Calculated properties

Q: What does DFT-r2SCAN give for tetragonal Zr3Cu4Sn4 [No. 121]?
A: The plasma frequency is 0.25 eV, the rms Fermi velocity is 1.66 ×10⁵ m/s, the lowest plasma frequency is 0.24 eV and the highest plasma frequency is 0.28 eV.

Task: estimate the DFT-r2SCAN result for rhombohedral LaPd2Zn [No. 166].
Answer: width of hyperbolic range 0.00 eV and mean interband ε2 from 800 to 2500 nm 34

Q: What does r2SCAN+rVV10 give for monoclinic PtSnBi3 [No. 12]?
A: The states at the Fermi level is 0.29 per eV per atom.

Q: What does DFT-r2SCAN give for rhombohedral ScPt4Al3 [No. 166]?
A: The states at Fermi level with spin-orbit coupling is 0.28 per eV per atom and the cohesive energy with spin-orbit coupling is 5.51 eV/atom.

Q: What does r2SCAN+SOC give for FrNaH2 [P4/nmm]?
A: The valence spin splitting is 0.00 meV, the valence spin splitting coefficient α is 0.00 eV Å, the conduction spin splitting is 0.00 meV and the conduction spin splitting coefficient α is 0.00 eV Å.

Q: What does DFT-r2SCAN give for triclinic Er4(Te4O10)(SO4)4 [No. 2]?
A: The volume is 14.8 Å³/atom.
When it is measured, the volume is 14.58 Å³/atom (100 K, diffraction).

Task: estimate the DFT-r2SCAN result for orthorhombic La7Co2Sn3 [No. 65].
Answer: interband ε2 (3 eV) 15 and interband ε2 (5 eV) 7.8

Task: estimate the DFT-r2SCAN result for rhombohedral NiIrPt2 [No. 160].
Answer: energy of formation -0.01 eV/atom

Q: What does DFT-r2SCAN give for tetragonal Sr8CrRh3O16 [No. 121]?
A: The calculated band gap is 0.00 eV.

Task: estimate the DFT-r2SCAN result for monoclinic Sm2O3.
Answer: nearest neighbours (Sm–O) 2.25 Å

Task: estimate the DFT-r2SCAN result for tetragonal MgZr3Ru2 [No. 123].
Answer: states at the Fermi level 0.27 per eV per atom

Q: What does r2SCAN+rVV10 give for SnTe2 [P21/m]?
A: The width of hyperbolic range is 0.00 eV and the mean interband ε2 from 800 to 2500 nm is 44.